According to r²SCAN, Hf1 O8 Si1 Zr2 in Cm has a cell volume per atom of 12.8 Å³ per atom.
According to PET-MAD-S 1.6+D3(BJ) (machine-learned potential), Al1 Ga2 P3 in I4̄m2 has a cell volume per atom of 20.0 Å³ per atom.
At the PET-MAD-S 1.6 (machine-learned potential) level, B3 Ga2 N3 P2 in Cm shows a cell volume per atom of 10.3 Å³ per atom.
According to revPBE+U, ordered Mg₀.₇₅Zn₀.₂₅O in Cmmm has a cell volume per atom of 9.7 Å³ per atom.
According to MACE-MPA-0 (machine-learned potential), RhCuAl in P3m1 has a cell volume per atom of 13.6 Å³ per atom.
According to LAK, Ge3 Ni5 in C2/c has a cell volume per atom of 12.7 Å³ per atom.
At the PET-MAD-S 1.6 (machine-learned potential) level, ordered SnS₀.₄Te₀.₆ in I4/mmm shows a cell volume per atom of 29.6 Å³ per atom.
At the SevenNet-0 (machine-learned potential) level, Cu1 La1 S2 in P2₁/c shows a cell volume per atom of 20.8 Å³ per atom. When Cu1 La1 S2 (P21/c) is measured, the volume is 20.86 Å³/atom (diffraction).
At the LDA level, ZrSSe in P3m1 shows a cell volume per atom of 22.4 Å³ per atom.
At the PBE level, Hg1 S3 Se1 Zn3 in Pm shows a cell volume per atom of 22.3 Å³ per atom.
At the PBE+U level, Cs2 Ni2 O7 Si2 in P3̄1m shows a cell volume per atom of 13.0 Å³ per atom.
At the PBEsol level, ordered Ni₂Ge₀.₅Sn₀.₅ in P6̄m2 (external pressure of 7.5 GPa) shows a cell volume per atom of 12.0 Å³ per atom.
According to LDA, V2CN in P4/mmm (-0.8% biaxial strain in the (110) plane) has a cell volume per atom of 8.4 Å³ per atom.
At the PET-MAD-S 1.6 (machine-learned potential) level, dilead molybdate (Pb₂MoO₅) in C2/m (+1% uniaxial deformation along [100]) shows a cell volume per atom of 17.6 Å³ per atom. In experiments on unstrained Pb2MoO5 (C2/m), the volume is 16.98 Å³/atom (diffraction).
At the rev-vdW-DF2 level, Bi1 Ge1 Sb3 Te7 in P3m1 ((0001) plane strained biaxially by -1.5%) shows a cell volume per atom of 31.6 Å³ per atom.
According to MACE-MPA-0+D3(BJ) (machine-learned potential), ordered In₀.₅Ga₀.₅Se in P6̄m2 has a cell volume per atom of 27.5 Å³ per atom.
According to r²SCAN, ThPt2Si2 in P4/nmm (-2% biaxial strain in the (001) plane) has a cell volume per atom of 17.6 Å³ per atom.
According to SevenNet-l3i5+D3(BJ) (machine-learned potential), N1 Nb1 O1 in I4₁md has a cell volume per atom of 13.4 Å³ per atom. As measured, N1 Nb1 O1 (P21/c) has a volume of 10.65 Å³/atom (diffraction).
According to PBE+D3(BJ), Sb1 Sc1 Se2 Te1 in R3m has a cell volume per atom of 26.6 Å³ per atom.
According to PBEsol, K1 Mo3 Te3 in P6₃/m has a cell volume per atom of 26.0 Å³ per atom.
At the r²SCAN level, B1 N3 Sc1 Y1 in P3m1 shows a cell volume per atom of 10.5 Å³ per atom.
At the LDA level, Ir1 Ni1 Si1 in F4̄3m shows a cell volume per atom of 13.5 Å³ per atom.
According to LDA, Mg2 O4 Pt1 in Imma has a cell volume per atom of 10.8 Å³ per atom.
At the PET-OMat-S (machine-learned potential) level, Cu2 Ga1 Mn1 Te4 in I4̄ ((001) plane strained biaxially by +1.6%) shows a cell volume per atom of 28.2 Å³ per atom.
According to r²SCAN, Hf2GeSiO8 in I-4m2 has a cell volume per atom of 11.2 Å³ per atom.
At the SevenNet-0 (machine-learned potential) level, γ-alane (+1% uniaxial deformation along [100]) shows a cell volume per atom of 9.8 Å³ per atom. In experiments on unstrained AlH3 (Pnnm), the volume is 9.52 Å³/atom (293 K, diffraction).
At the MACE-MPA-0 (machine-learned potential) level, In2GaAl3N6 in Cm (-0.8% uniaxial strain along [010]) shows a cell volume per atom of 12.4 Å³ per atom.
At the LDA level, C1 Ge2 Si2 Sn1 in P3m1 shows a cell volume per atom of 18.7 Å³ per atom.
According to r²SCAN, ordered CoGe₀.₂₅Si₀.₇₅ in P2₁ has a cell volume per atom of 11.7 Å³ per atom.
According to PBE, barium iron niobate (Ba₂FeNbO₆) in P4/mmm has a cell volume per atom of 13.7 Å³ per atom.
At the r²SCAN level, Ag1 Al2 Cu1 in Pmm2 shows a cell volume per atom of 14.9 Å³ per atom.
At the PET-MAD-S 1.6 (machine-learned potential) level, beta-Si3N4 in P63/m (+1% biaxial strain in the (10-10) plane) shows a cell volume per atom of 10.5 Å³ per atom. In experiments on unstrained Si3N4 (P63/m), the volume is 10.39 Å³/atom (150 K, diffraction).